First-principles data

compound	space group	system	theory	remark	result	experiment
Sr-Au-Bi compound SrAuBi	P63/mmc	(10-10) plane strained biaxially by -1%	GGA-PBE	without LO-TO splitting	top optical phonon 121 cm-1	-
α-NaCoO2	-	-	GGA-PBEsol	-	shear modulus (Hill average) 93.21 GPa; Young's modulus (Hill average) 232.3 GPa; elastic constant C11 334.7 GPa; elastic constant C12 94.42 GPa; elastic constant C13 78.16 GPa	-
Si7C	C2/m	+2.25% biaxial strain in the (001) plane, other dimensions held	r²SCAN	-	mean distance to the nearest neighbour 2.170 Å; shortest distance from C to its first shell of neighbours 1.978 Å; longest distance from C to its first shell of neighbours 2.166 Å	-
Mo3Ga	Cmmm	-	GGA-PBEsol	-	calculated band gap 0.00 eV	Mo3Ga (Pm-3n): band gap 0 eV (a metal, no gap)
ordered Hg0.25Zn0.75S	P3m1	-	PET-OMAD-S (machine-learned potential)	-	volume 20.6 Å³/atom	-
Fe-Co-Pt-Ni compound Fe2Co3PtNi6	Pm	(010)-plane biaxial strain: +2%, cell clamped out of plane	optB88-vdW	-	net moment 1.20 μB/atom	-
Pt-Ag compound PtAg3	Pm-3m	-	GGA-PBE	-	volume 17.1 Å³/atom	-
TaSSe	P63mc	at the lattice parameters of ReSSe	DFT-LDA	-	density of states within about 0.2 eV of the Fermi level 1.073 states/eV per atom	-
Cd3Hg3S4Se2	Cm	ε_[100] = -0.8%, uniaxial	GGA-PBEsol	-	energy relative to the unstrained cell 0.241 meV/atom; uniaxial stress, positive in tension -0.358 GPa	-
MgNi2O3	P-3m1	-	r²SCAN	-	net moment 0.67 μB/atom	-
In5PAs2Sb2	Cm	-	MACE-MPA-0 (machine-learned potential)	-	lowest optical phonon at the zone centre (negative if imaginary) 37.60 cm⁻¹	-
BiTeI	-	two-dimensional (2D) nanosheet	BLYP	-	calculated band gap 1.46 eV	-
Rh-Cu compound RhCu3	R-3m	-	RPBE	-	calculated band gap 0.00 eV	-
HfTiNb2N4 (hafnium titanium niobium nitride)	Pmm2	(001) plane strained biaxially by +1.5%	GGA-PBEsol	-	density of states within about 0.2 eV of the Fermi level 0.433 states/eV per atom; energy relative to the unstrained cell 8.114 meV/atom; mean in-plane stress, positive in tension 8.329 GPa	-
Mn3As2P10	P21/c	-	GGA-PBE	-	net moment 0.20 μB/atom	-
ordered WS1.5Se0.5	-	two-dimensional (2D) nanosheet, biaxially strained in plane by -1%	GGA-PBE	-	mean distance to the nearest neighbour 2.432 Å; height between the outermost atoms 3.325 Å; shortest distance from W to its first shell of neighbours 2.406 Å; longest distance from W to its first shell of neighbours 2.541 Å	-